Simulation summary

When NaScH₄ [#63] is calculated with LDA (remark: doubtful: it relaxed to a cell whose proportions differ from the given one's by over 8%), the electron effective mass m* is 0.74 mₑ.

We ran HSE06 on Ti4Pt3Cu [Pmmm] and found that its calculated energy gap is 0.00 eV.

Experiment gives unstrained AgGaO2 (3-layer polytype, R-3m) a highest zone-centre phonon of 674 cm⁻¹ (powder, Raman). We ran r2SCAN on α-AgGaO₂ [#166] (+3% shear strain between [11-20] and [0001]) (remark: without LO-TO splitting) and found that its ω_max(Γ) is 670 cm-1.

Experimentally, NaNO2 (Imm2) has a formation enthalpy of -358.65 kJ/mol (298 K). When NaNO2 [Imm2] is calculated with RPA@r2SCAN, the E_form is -0.93 eV per atom.

When Cd2Hg2ZnS5 [R3m] is calculated with HSE06 (remark: without LO-TO splitting), the ω_max(Γ) is 322 cm-1.

We ran r2SCAN+rVV10 on Sn₂CuIn [#123] and found that its density of electronic states g(E) within roughly 0.2 eV on either side of the Fermi level is 0.402 states/eV per atom.

Experiment gives BaSnO3 (Pm-3m) a band gap of 3.0 eV (perovskite, approximate). We ran HSE06 on cubic BaSnO3 [Pm-3m] and found that its calculated energy gap is 2.61 eV.

When LiAu₂SbS₄ [#82] is calculated with LDA, the calculated energy gap is 0.00 eV.

When TiNbGe [#46] is calculated with PBEsol, the longitudinal sound velocity v_l (polycrystalline) is 6.520 km s⁻¹, the aggregate shear-wave velocity V_S is 3.833 km s⁻¹ and the θ_D from the mean sound velocity is 500.1 K.

We ran GW (G₀W₀@PBEsol) on In₄Al₃P₆Sb [#8] (+3% shear strain between [001] and [010]) and found that its calculated lowest direct bandgap is 1.655 eV.

As measured, unstrained FeGe (hexagonal kagome (CoSn type), P6/mmm) has a band gap of 0 eV (metallic, no gap). We ran HSE06 on hexagonal FeGe (-3.6% uniaxial strain along [1-100], other dimensions held) and found that its calculated energy gap is 0.00 eV.

We ran SG4 on InGa₃As₂P₂ [#38] and found that its volume per atom is 22.5 Å³/atom.

When CsNa₄H₅ [#12] is calculated with SOGGA (remark: doubtful: it includes the strain energy of another functional's geometry), the E_form is -0.13 eV per atom.

We ran vdW-DF-C09 on MgCd₂S₃ [#119] (+1.5% uniaxial strain along [001]) and found that its volume per atom is 24.0 Å³/atom.

We ran HSE06 on Ca₂Mg₃Ga [#166] and found that its calculated energy gap is 0.00 eV.

When KBaAs [#216] is calculated with PBEsol+SOC, the calculated energy gap is 0.81 eV.